Simulation summary

According to HSE06, SnPb2CGe2 [I-4m2, tetragonal] (remark: without LO-TO splitting) has a top zone-centre optical mode of 434 cm⁻¹.

According to PBEsol, TiSiC2 [P63mc] (at 20 GPa) (remark: without LO-TO splitting) has a top zone-centre optical mode of 855 cm⁻¹.

At the PBEsol level, K2SnH6 [P-3m1] (remark: without LO-TO splitting) shows a top zone-centre optical mode of 1539 cm⁻¹.

According to PET-MAD-S 1.6 (machine-learned potential), Zr3Ir2CuAl3 [P-62m, hexagonal] (remark: without LO-TO splitting) has a top zone-centre optical mode of 308 cm⁻¹.

According to r2SCAN, CaScLi2Ga2 [P-3m1] (+4.5% biaxial strain in the (0001) plane) (remark: without LO-TO splitting) has a top zone-centre optical mode of 351 cm⁻¹.

At the HISS+SOC level, Sr2NiCuSb2 [P-6m2] (remark: without LO-TO splitting) shows a top zone-centre optical mode of 201 cm⁻¹.

At the HSE12s level, Sn2PbSi [P-6m2] (remark: without LO-TO splitting) shows a top zone-centre optical mode of 421 cm⁻¹.

At the PBEsol+D3(BJ) level, LiSi2P3 [Imm2] (remark: without LO-TO splitting) shows a top zone-centre optical mode of 535 cm⁻¹.

At the r2SCAN level, BaCaS2 [R-3m, rhombohedral] ((0001) biaxial strain, ε∥ = +1.6%, ε⊥ = 0) (remark: without LO-TO splitting) shows a top zone-centre optical mode of 240 cm⁻¹.

According to r2SCAN, NaBiSTe [R3m, rhombohedral] (remark: without LO-TO splitting) has a top zone-centre optical mode of 201 cm⁻¹.

According to PBEsol, MgCu2SnSe4 [P-42m, tetragonal] (remark: without LO-TO splitting) has a top zone-centre optical mode of 303 cm⁻¹.

At the r2SCAN level, Ru2GaGe [Fm-3m, cubic] (remark: without LO-TO splitting) shows a top zone-centre optical mode of 219 cm⁻¹.

At the PBEsol level, MgHg3Se2Te2 [Cmm2, orthorhombic] (remark: without LO-TO splitting) shows a top zone-centre optical mode of 280 cm⁻¹.

According to PBEsol, HfTi4NbN6 [P4/mmm, tetragonal] (remark: without LO-TO splitting) has a top zone-centre optical mode of 622 cm⁻¹.

At the rev-vdW-DF2 level, GaS [R-3m, rhombohedral] (remark: without LO-TO splitting) shows a top zone-centre optical mode of 354 cm⁻¹. Measurements on GaS (3R rhombohedral R-3m) find a highest zone-centre phonon of 362 cm⁻¹ (film, Raman).

At the LDA level, HfTaF6 [Fm-3m, cubic] (remark: doubtful: a missing or small moment may come from starting with too little spin, or none; without LO-TO splitting) shows a top zone-centre optical mode of 595 cm⁻¹.

According to HSE06, BaTiF6 [Cmme, orthorhombic] (remark: without LO-TO splitting) has a top zone-centre optical mode of 587 cm⁻¹.

According to r2SCAN+D3(BJ), Ca2In2S5 [P-3m1, trigonal] ((0001) biaxial strain, ε∥ = +1.6%, ε⊥ = 0) (remark: without LO-TO splitting) has a top zone-centre optical mode of 413 cm⁻¹.

At the r2SCAN level, Bi2WO6 [Aea2, orthorhombic] (remark: without LO-TO splitting) shows a top zone-centre optical mode of 990 cm⁻¹. Experimentally, Bi2WO6 (orthorhombic Aurivillius, Pca21) has a highest zone-centre phonon of 816 cm⁻¹ (powder, 300 K, Raman).

According to r2SCAN, La2Br4ICl [Amm2] (+2.4% shear strain between [010] and [100]) (remark: without LO-TO splitting) has a top zone-centre optical mode of 214 cm⁻¹.

According to PBEsol, Y2NS [P63/mmc] (remark: without LO-TO splitting) has a top zone-centre optical mode of 401 cm⁻¹.

At the r2SCAN level, CdO [P63mc] (remark: without LO-TO splitting) shows a top zone-centre optical mode of 464 cm⁻¹. When CdO (rocksalt, Fm-3m) is measured, the highest zone-centre phonon is 262 cm⁻¹ (infrared measurements).

At the HSE06 level, TaRu2 [P-6m2, hexagonal] (remark: without LO-TO splitting) shows a top zone-centre optical mode of 259 cm⁻¹.

According to MACE-MPA-0 (machine-learned potential), BaAuO2 [P63/mmc] (remark: without LO-TO splitting) has a top zone-centre optical mode of 650 cm⁻¹.

At the PBEsol level, MoTi2Al [Fm-3m, cubic] (lattice fixed to that of MoMn2Al) (remark: without LO-TO splitting) shows a top zone-centre optical mode of 453 cm⁻¹.

According to vdW-DF3-opt2, NbAs [I41md, tetragonal] (under biaxial strain of -1% in the (110) plane) (remark: without LO-TO splitting) has a top zone-centre optical mode of 281 cm⁻¹. When unstrained NbAs (non-centrosymmetric body-centred tetragonal (NbAs type), I41md) is measured, the highest zone-centre phonon is 268.2 cm⁻¹ (single crystal, 300 K, polarized micro-Raman).

According to r2SCAN, Zn2GeTe4 [I-42m, tetragonal] (remark: without LO-TO splitting) has a top zone-centre optical mode of 224 cm⁻¹.

At the PET-OMat-S (machine-learned potential) level, CoBi2O6 [P-31m, trigonal] (remark: without LO-TO splitting) shows a top zone-centre optical mode of 526 cm⁻¹.

According to LDA, Ga2GeTe [I-42d, tetragonal] (pressurized to 4 GPa) (remark: without LO-TO splitting) has a top zone-centre optical mode of 316 cm⁻¹.

At the HSEsol level, VNbMo4 [P-3m1, trigonal] (remark: without LO-TO splitting) shows a top zone-centre optical mode of 311 cm⁻¹.

According to EAM (force field), AgCuAl2 [Cm, monoclinic] (remark: doubtful: it relaxed to a cell whose proportions differ from the given one's by over 8%; without LO-TO splitting) has a top zone-centre optical mode of 290 cm⁻¹.

According to PET-OMAD-S (machine-learned potential), MgAg2GeS4 [I-4, tetragonal] (remark: without LO-TO splitting) has a top zone-centre optical mode of 364 cm⁻¹.